Calculated properties

[HSE06 hybrid DFT] AlAgO2 (P6_3/mmc), As(Al), As doping level: 25%: calculated width of the largest electronic gap close to E_F = 1.706 eV, calculated energy gap between occupied and unoccupied states = 1.706 eV; vs experimental value: undoped AlAgO2 (β, cristobalite type): band gap 2.95 eV
[DFT (PBEsol)] WCo (R-3m), (11-20) surface, 4.0 Å film: WF = 4.16 eV
[optPBE-vdW] MgIr2 (P63/mmc), (10-10) surface, 8.9 Å film: WF = 4.33 eV
[r2SCAN meta-GGA] Mg3Gd (Fm-3m) (remark: not the ground state): V/N = 24.7 Å³ per atom; vs experimental value: volume 24.41 Å³/atom (diffraction)
[r2SCAN meta-GGA] TaCuGa2 (P4/mmm), Ge substituting for Ga, 1 in 16: density of electronic states g(E) within roughly 0.4 eV on either side of the Fermi level = 0.238 states/eV per atom
[r²SCAN+D3(BJ)-ATM] Ca2SnSiO6 (C2/m): V/N = 10.7 Å³ per atom
[DFT-LDA] LaBS3(100) slab (P2_1/m), film thickness 15.1 Å (remark: doubtful: it includes the strain energy of another functional's geometry): specific surface energy = 0.33 J m-2
[r²SCAN+SOC] PtSbAs(001) slab (P2_1/c), film thickness 9.4 Å: density of electronic states g(E) within roughly 0.2 eV on either side of the Fermi level = 0.339 states/eV per atom
[AM05] MoTaN (P4/nmm), In(Mo), substitution level 1/8 (remark: doubtful: it includes the strain energy of another functional's geometry): substitutional energy = 2.63 eV
[r2SCAN meta-GGA] Ag5CuSn6 (R-3): E_form = 0.09 eV per atom
[HSE06 hybrid DFT] AuY6Se5 (C2/m) (remark: doubtful: it includes the strain energy of another functional's geometry): E_form = -1.83 eV per atom
[DFT-LDA] NaCl-type BiPu, W(Pu), substitution level 1/16: density of electronic states g(E) within roughly 0.4 eV on either side of the Fermi level = 3.774 states/eV per atom, spin polarization around the Fermi energy = 92.11 %, highest spin moment of any atom = 5.026 μ_B